monoclinic Bi2NiO4 in #14 / HSE06 hybrid DFT / calculated lowest direct bandgap: 3.13 eV
tetragonal TaVO4 in #109 / r2SCAN+U / calculated Eg: 1.26 eV
NaMg4Ta9Zn2B24 in P6/mmm / r2SCAN meta-GGA / rigidity modulus: 49 GPa / E-modulus: 124 GPa
monoclinic Cs12Ag5BiAuTa5Te22Se2 in #5 / r2SCAN+rVV10 / mass per unit volume: 5.57 g/cc / formation energy with respect to competing phases: 35 meV atom⁻¹ / cohesive energy Ec: 3.55 eV atom⁻¹
orthorhombic NaLiO in #62 / HSE06 hybrid DFT / calculated Eg: 4.09 eV
monoclinic BaLa2Ir2H12Te in #12 / r2SCAN meta-GGA / formation energy: -0.77 eV atom⁻¹
rhombohedral Ba2Cu2Te in #166 / DFT (PBEsol) / bulk modulus K: 37 GPa
cubic BaZn7Sc16O32 in #215 / r2SCANh / calculated Eg: 4.93 eV
cubic La2Sn2O7 in #227 / r2SCAN meta-GGA / bulk modulus K: 173 GPa [experiment: bulk modulus 188.9 GPa (powder, ultrasonic resonance)]
α-ZnP2 / r2SCAN meta-GGA / rigidity modulus: 48 GPa / E-modulus: 118 GPa [experiment: shear modulus 39.3 GPa (single crystal, ultrasonic velocities)]
cubic WNi12Ge3 in #229 / DFT (PBEsol) / total magnetic moment per atom: 0.00 μ_B/atom
monoclinic Sr2GaMoO5N in #9 / r2SCAN meta-GGA / mean atomic volume: 16.7 Å3/atom